compound, space group, method, MLIP atomic volume at room temperature with phonon contributions [Å^3/atom], measured
NaNd4Ga6Al6, "Im-3m, No. 229", "a learned potential, at 300 K with vibrations, on a structure that the potential relaxed and DFT didn't", 20.82, -
Pm3Pd20Ge6, "Fm-3m, No. 225", "a learned potential, at 300 K with vibrations, on a structure that the potential relaxed and DFT didn't", 16.42, -
CaBeSiO4, I-4, "a learned potential, at 300 K with vibrations, on a structure that the potential relaxed and DFT didn't", 11.54, -
NaNiSbO4, "Pmc21, No. 26", "a learned potential, at 300 K with vibrations, on a structure that the potential relaxed and DFT didn't", 10.98, -
ScMg3B8, "P6/mmm, No. 191", "a learned potential, at 300 K with vibrations, on a structure that the potential relaxed and DFT didn't", 9.73, -
VSi2, P6222, "a learned potential, at 300 K with vibrations, on a structure that the potential relaxed and DFT didn't", 12.75, volume 12.82 Å³/atom (diffraction)
grossite (CaAl4O7), -, "a learned potential, at 300 K with vibrations, on a structure that the potential relaxed and DFT didn't", 12.42, volume 12.32 Å³/atom (diffraction)
PmPd4Ag, F-43m, "a learned potential, at 300 K with vibrations, on a structure that the potential relaxed and DFT didn't", 17.62, -
ScGa3S6, "P-31c, No. 163", "a learned potential, at 300 K with vibrations, on a structure that the potential relaxed and DFT didn't", 28.28, -
Cu3Mg2TaO6, "C2/m, No. 12", "a learned potential, at 300 K with vibrations, on a structure that the potential relaxed and DFT didn't", 11.91, -
Cu2Hg, "Fd-3m, No. 227", "a learned potential, at 300 K with vibrations, on a structure that the potential relaxed and DFT didn't", 14.81, -
CrO2, "Pbcn, No. 60", "a learned potential, at 300 K with vibrations, on a structure that the potential relaxed and DFT didn't", 9.35, CrO2 (P42/mnm): volume 9.50 Å³/atom (diffraction)
TaIrSi, Pnma, "a learned potential, at 300 K with vibrations, on a structure that the potential relaxed and DFT didn't", 14.65, volume 14.64 Å³/atom (diffraction)
Mg2Be8Se7S3, "P-4m2, No. 115", "a learned potential, at 300 K with vibrations, on a structure that the potential relaxed and DFT didn't", 17.75, -
BeGaBO4, "R3, No. 146", "a learned potential, at 300 K with vibrations, on a structure that the potential relaxed and DFT didn't", 8.92, -
BN, "P42/mnm, No. 136", "a learned potential, at 300 K with vibrations, on a structure that the potential relaxed and DFT didn't", 10.74, BN (F-43m): volume 5.91 Å³/atom (diffraction)
YPtSbO6, "P312, No. 149", "a learned potential, at 300 K with vibrations, on a structure that the potential relaxed and DFT didn't", 12.60, -
HfB2O5, "P21/c, No. 14", "a learned potential, at 300 K with vibrations, on a structure that the potential relaxed and DFT didn't", 8.49, -
SrRh2O4, "Pnma, No. 62", "a learned potential, at 300 K with vibrations, on a structure that the potential relaxed and DFT didn't", 11.36, -
Li5Zn2Ni3In5O15, "Imm2, No. 44", "a learned potential, at 300 K with vibrations, on a structure that the potential relaxed and DFT didn't", 10.21, -
Mg3NbNi8Ga4, "Pm-3m, No. 221", "a learned potential, at 300 K with vibrations, on a structure that the potential relaxed and DFT didn't", 13.02, -
Al4B6O15, "R3, No. 146", "a learned potential, at 300 K with vibrations, on a structure that the potential relaxed and DFT didn't", 9.78, -
LaPd3, "Pm-3m, No. 221", "a learned potential, at 300 K with vibrations, on a structure that the potential relaxed and DFT didn't", 18.27, volume 18.98 Å³/atom (diffraction)
CsCaF3, "Pm-3m, No. 221", "a learned potential, at 300 K with vibrations, on a structure that the potential relaxed and DFT didn't", 18.50, -